Simulation summary

In3Ga2P5 (I-4m2)
functional: PET-OMAD-S (machine-learned potential)
V/N: 23.2 Å^3/atom

GaBiO3 (R3c)
functional: MACE-MPA-0 (machine-learned potential)
V/N: 12.6 Å^3/atom

B2 CsBr(1 1 0) slab, 9.0 Å thin film
functional: r²SCAN+D3(BJ)
remark: doubtful: it includes the strain energy of another functional's geometry
surface energy γ: 0.23 J/m^2

WSeS (P-6m2), neutral S vacancy (VS) (site 2 of 2), supercell size: 36 atoms
functional: r²SCAN+D3(BJ)
average outward breathing displacement of the defect's nearest neighbours: -0.029 Å
maximum host-atom displacement: 0.053 Å

ReCoP (Pnma)
functional: PBE
cell length a: 5.626 Å
cell parameter along the b axis: 3.794 Å
c-axis length: 6.709 Å
crystal density: 12.81 g/cc
mean nearest-neighbour (NN) spacing: 2.221 Å
shortest interatomic contact: 2.163 Å

rock-salt ZrN (Fm-3m)
functional: PBE
V/N: 12.0 Å^3/atom
experimental value: volume = 11.99 Å³/atom (diffraction)

ordered In0.4Ga0.2Al0.4As (Cm), neutral As-on-Al antisite defect (AsAl) (site 1 of 2), supercell size: 30 atoms
functional: RPBE
total magnetic moment per cell: 0.000 μ_B
highest spin moment of any atom: 0.000 μ_B

cubic AlAs(1 1 0) slab, 8.1 Å thin film
functional: r2SCAN
EA: 4.14 eV
experimental value: AlAs (F-43m): electron affinity = 3.5 eV (300 K)

Lu3ScOs8 (P3m1)
functional: PBEsol
DOS near E_F (about ±0.4 eV): 0.903 states/eV per atom
ΔH_mix relative to LuOs2 (P63/mmc) and ScOs2 (P63/mmc): 1.573 meV/atom

BiSb3Se6 (Cm)
functional: LDA
calculated energy separation between the highest filled and lowest empty states: 0.053 eV

CaGeN2 (I-42d)
functional: PBEsol
cell length a: 5.416 Å
c-axis length: 7.096 Å
experimental value: a = 5.426, c = 7.154 Å (chalcopyrite)

ordered GaTe0.25Se0.5S0.25 (P3m1), substitutional P impurity at the Te site (PTe), 1 in every 4 substituted
functional: PBE+D3(BJ)
substitution energy E_sub: 0.60 eV

ordered In0.5Al0.5BP2 (Amm2), substitutional Sn impurity at the Al site (SnAl) (site 1 of 2), 1 in every 4 substituted
functional: PBEsol
calculated energy separation between the highest filled and lowest empty states: 0.000 eV
calculated widest band gap in the vicinity of the Fermi level: 0.218 eV

Fe2PtNi9 (P-3m1)
functional: EAM (force field)
remark: without LO-TO splitting
highest optical phonon frequency at Γ: 317 cm-1

NbW2MoSi8 (Cmmm)
functional: PBEsol
lowest Γ-point phonon frequency excluding acoustic modes (imaginary reported as negative): 111.6 cm-1

CuSi2P3 (P3m1)
functional: PBE
cell length a: 3.742 Å
c-axis length: 9.068 Å
crystal density: 3.211 g/cc
mean nearest-neighbour (NN) spacing: 2.243 Å
shortest interatomic contact: 2.173 Å

Ga2CS (R3m), (11-20) surface, 7.0 Å film
functional: HSE06@PBE
calculated lowest direct band-gap energy E_dir: 1.883 eV

C40 NbSi2, substitutional Ta impurity at the Nb site (TaNb), doped with 16.7% tantalum
functional: SCAN
DOS near E_F (about ±0.4 eV): 0.302 states/eV per atom

AuCu4Al5 (Cm)
functional: r2SCAN
V/N: 14.4 Å^3/atom

NbAs2 (I4/mmm)
functional: LDA
DOS near E_F (about ±0.4 eV): 0.450 states/eV per atom

Tl3AsSe2S (Cm), neutral Li at an interstitial site (Li_i), supercell size: 28 atoms
functional: PBE
calculated widest band gap in the vicinity of the Fermi level: 0.817 eV
calculated energy separation between the highest filled and lowest empty states: 0.000 eV

ordered WSe1.5S0.5 (Cm), freestanding sheet, 1 monolayer
functional: HSE06@PBE
calculated band-gap energy: 2.18 eV

SiGeN2O (P2_1)
functional: PBE+D3
calculated band-gap energy: 3.61 eV

ordered NaTa0.5Nb0.5O3 (Fm-3m)
functional: MACE-MPA-0 (machine-learned potential)
E_form: -2.68 eV atom⁻¹